trigonal PtSeTe (P3m1, No. 156), (112̄0) surface, 9.8 Å slab by PBE (remark: doubtful: it includes the strain energy of another functional's geometry) → surface energy 0.83 J/m²
Sn2GeSe6 (P-31m), sheet, 1 layer by PET-OMAD-S+D3(BJ) (machine-learned potential) → formation enthalpy -0.15 eV atom⁻¹
Ag3AsO4 (P-43n), Sn substituting for As, 1 in 4 by PBEsol (remark: doubtful) → density of states within about 0.4 eV of the Fermi energy 0.238 states/eV per atom
rock-salt calcium monoselenide (Fm3̄m, No. 225) by r2SCAN → CBM effective mass 0.40 m_e
tetragonal lanthanum oxide iodide (P4/nmm, No. 129) by PET-OMAD-S+D3(BJ) (machine-learned potential) → volume per atom 24.3 A^3/atom [measured: volume 26.12 Å³/atom (diffraction)]
rhombohedral Zr₃C₂ (R3̄c, No. 167), (0001) surface, 5.4 Å slab by vdW-DF-C09 (remark: doubtful: it includes the strain energy of another functional's geometry) → surface energy 2.87 J/m²
Al4PBi2Sb (P3m1), (11-20) surface, 4.3 Å film by PBE → calculated min. direct gap 1.555 eV
SnGe₃O₄, 2D sheet by LDA (remark: doubtful: it relaxed to a cell whose proportions differ from the given one's by over 8%) → E_vac − E_VBM 5.58 eV
trigonal Ti₂TaW₃ (P3m1, No. 156) by PET-OMAD-S (machine-learned potential) (remark: without LO-TO splitting) → highest Γ-point phonon frequency 290 1/cm
trigonal MoSTe (P3̄m1, No. 164), Bi_Te center, site fraction 1/8 by PBE+D3(BJ) → cell parameter a 3.328 Å, unit-cell edge length c 12.90 Å, average distance from the dopant site to its 3 nearest neighbors 2.864 Å, per-atom volume change ΔV/V0 0.279 %
monoclinic Zr₄Si₅Ge₃ (Cm, No. 8) by MACE-MPA-0 (machine-learned potential) → VRH shear modulus G 102.8 GPa, Hill-averaged Young's modulus 244.3 GPa, largest normal-mode wavenumber at the simulation cell's Brillouin-zone center 386.7 1/cm, E_mix (ref. ZrGe₂ and ZrSi₂, both Cmcm) 13.14 meV atom⁻¹, Poisson's ratio (Hill) 0.188, polycrystalline longitudinal sound velocity 6.780 km s⁻¹
B20 manganese silicide (P2₁3, No. 198), (001) surface, 4.5 Å slab by PBEsol → average nearest-neighbour interatomic distance 2.335 Å, slab thickness between the outermost nuclei 3.000 Å, shortest interatomic distance d_min 2.305 Å
orthorhombic YNiC₂ (Amm2, No. 38) by r2SCAN → formation enthalpy -0.51 eV atom⁻¹
Zr6CN3 (R3), B substituting for N (site 1 of 3), 1 in 9 by PBE → cell parameter a 5.706 Å, unit-cell edge length c 15.90 Å, average distance from the dopant site to its 6 nearest neighbors 2.377 Å, per-atom volume change ΔV/V0 1.286 %
rhombohedral Mo₂CrN₃ (R32, No. 155) by PET-OMat-S (machine-learned potential) → volume per atom 9.5 A^3/atom
rhombohedral In₂GaAlO₆ (R3, No. 146), Hg_Ga center, site fraction 1/4 by PBEsol+D3(BJ) → M_tot per cell 1 Bohr magnetons, maximum site-projected spin moment 0.161 Bohr magnetons
rhombohedral Ge₂SiN₄ (R3m, No. 160) by PBE → calculated widest DOS gap near the Fermi level EF 1.910 eV, calculated electronic gap between occupied and empty levels 1.910 eV
Bi₅SbTe₉, v_Te× center (site 7 of 9) in a sheet, 30-atom supercell, referenced to the pure elements by r2SCAN → formation enthalpy 1.56 eV
Sb2Te3 (R-3m), sheet, 3 layers by HSE06 → E_vac − E_VBM 4.70 eV
AgCuO4 (Imma), (110) surface, 8.1 Å film by PBEsol → calculated E_gap 0.00 eV
hexagonal Pt₃In₂ (P6₃/mmc, No. 194) by PBE (remark: doubtful: it includes the strain energy of another functional's geometry) → formation enthalpy -0.43 eV atom⁻¹
hexagonal TaVN₂ (P6̄, No. 174) by SevenNet-l3i5 (machine-learned potential) → c44 102.0 GPa
tetragonal hafnium dioxide, (100) surface, 5.4 Å slab by rev-vdW-DF2 → E_vac − E_VBM 4.91 eV
monoclinic SnSi₂Ge₃ (Cm, No. 8), v_Ge× center (site 4 of 4), periodic cell with 36 atoms by HSEsol (remark: doubtful) → M_tot per cell 0.000 Bohr magnetons